Formula; Space group; Method; Result; experiment
Na2ZrTeO6; P2_1/c, #14; HSE06 hybrid DFT; calculated smallest direct band-gap energy Eg,dir 4.68 eV; -
Sm4Si2O7S3; I4_1/amd, #141; HSE06 hybrid DFT; V/N 15.2 Å^3/atom; volume 15.25 Å³/atom (diffraction)
TlNbO4; P2/c, #13; r2SCAN meta-GGA; heat of formation -2.04 eV atom⁻¹; -
Sr3Ni7N4; Immm; PBEsol+DMFT at 600 K with a fixed double counting, paramagnetic; "DMFT gap in the paramagnetic phase 0.0 eV; DMFT mass renormalization 2.02; DMFT Sommerfeld coefficient Cel/T per formula unit 76.9 mJ/(mol K²); largest equal-time local moment ⟨m_z²⟩^(1/2) from dynamical mean-field theory (DMFT) 1.08 Bohr magnetons; DMFT long-time local moment along one axis in the paramagnetic state, maximum over sites 0.45 Bohr magnetons"; -